At the LAK level, PbBaF4 (P4/nmm) shows an electron effective mass m* of 0.60 m₀. According to MACE-MPA-0 (machine-learned potential), zinc(II) selenide (R3m) (+1% equibiaxial strain in (0001)) has a volume per atom of 24 Å3/atom. Experiment gives unstrained ZnSe (F-43m) a volume of 22.76 Å³/atom (diffraction).